First-principles data

crystal; symmetry; system; theory; remark; ionization energy [eV]; expt.
rubidium germanium chloride (100) surface; P2_1/m; 5.5-Å-thick slab; PBEsol; -; 6.32; -
ordered GaSe0.5S0.5; -; neutral v_Se center in a sheet, supercell of 36 atoms; HSE06; doubtful: the k-mesh, or the interpolation on it, may be too coarse; 6.19; -
SnSi5; P3m1; (11-20) surface, 6.0 Å film, hydrogen-capped; HSE06@PBE; -; 5.24; -
ordered Mg0.25Cd0.75O (010) surface; Cm; 8.9-Å-thick slab; HSE06; -; 6.58; -
ordered Bi2S1.5Te1.5; -; nanosheet; r2SCAN; -; 5.96; -
ordered Ga0.5Al0.5N (11-20) surface; P3m1; 7.9-Å-thick slab; PBE+D3; -; 5.68; -
lonsdaleite-type tin (0001) surface; -; 7.7 Å thick hydrogen-passivated film; PBE; -; 4.66; -
CeRhAs (010) surface; Pnma; 8.6-Å-thick slab; LDA; -; 4.01; -
aluminium sulphide (10-11) surface; R-3c; 5.0-Å-thick slab; PBE; -; 6.22; -
MgAgAs-type TiPtGe (110) surface; -; 10.5-Å-thick slab; PW91; -; 4.30; -
ordered In0.8Ga0.2Sb (11-20) surface; R3m; 4.6-Å-thick slab; PBE; -; 4.82; -
Ge2SbAuTe5; P3m1; (11-20) surface, 6.5 Å film; PBE; -; 4.39; -
Ga2AlAs2Sb (100) surface; I-4m2; 4.2-Å-thick slab; HSE06@PBE; -; 5.32; -
YScInN3 (110) surface; I4mm; 9.3-Å-thick slab; PBEsol; -; 3.74; -
thortveitite-type indium germanate (110) surface; -; 10.5-Å-thick slab; PBE; -; 7.26; -
titanium(IV) sulfide; -; nanosheet; PBE; -; 5.78; -
pyrite-type osmium disulfide (001) surface; Pa-3; 5.7-Å-thick slab; PBE; -; 4.92; -
ordered GaAs0.5Sb0.5; -; slab model of the (11-20) surface, roughly 8 Å in thickness, corresponding to a {110} face of the cubic parent; PBEsol; -; 4.73; -
chalcopyrite copper gallium selenide (110) surface; -; 6.0-Å-thick slab; PBE; -; 5.33; -
ordered SrHf0.5Zr0.5O3 (100) surface; I4/m; 8.7-Å-thick slab; PBE; -; 5.85; -
Ge4Si; C2/m; (001) surface, 16.5 Å film, hydrogen-capped; PBE; -; 4.60; -
vacancy-ordered double perovskite cesium hexachlorostannate(IV); -; (111) slab, 12.4-Å-thick slab; HSE06@PBE; -; 7.88; -
zincblende Si0.5Ge0.5 (110) surface; -; 9.8 Å thick hydrogen-passivated film; HSE06@PBE; -; 4.83; -
ordered AlP0.25As0.5Sb0.25 (11-20) surface; P3m1; 8.2-Å-thick slab; PBE0@PBE; -; 5.86; -
ordered Cd0.5Hg0.5S0.5Te0.5 (11-20) surface; P3m1; 4.4-Å-thick slab; PBEsol; -; 5.57; -
ordered SnS1.75Se0.25; Cm; nanosheet, 1-layer; HSE06@PBE; doubtful; 6.91; -
rock-salt SnSe; Fm-3m; (001) surface, 8.9 Å film; PBE; -; 4.33; SnSe (orthorhombic (GeS-type, Pnma)): ionisation energy 4.92 eV ((100) face, XPS secondary cut-off)
dicesium trisulfide (100) surface; Cmc2_1; 15.7-Å-thick slab; PBE; -; 4.18; -
rock-salt SnTe; Fm-3m; (001) surface, 6.3 Å film; SCAN; -; 3.80; -
SnPtSe2S2; -; nanosheet; PBEsol; -; 5.44; -
ScAl2N3 (0001) surface; P-3m1; 12.7-Å-thick slab; HSE06; -; 4.85; -
CaAl2PbSi (11-20) surface; P3m1; 8.7-Å-thick slab; revPBE; -; 3.34; -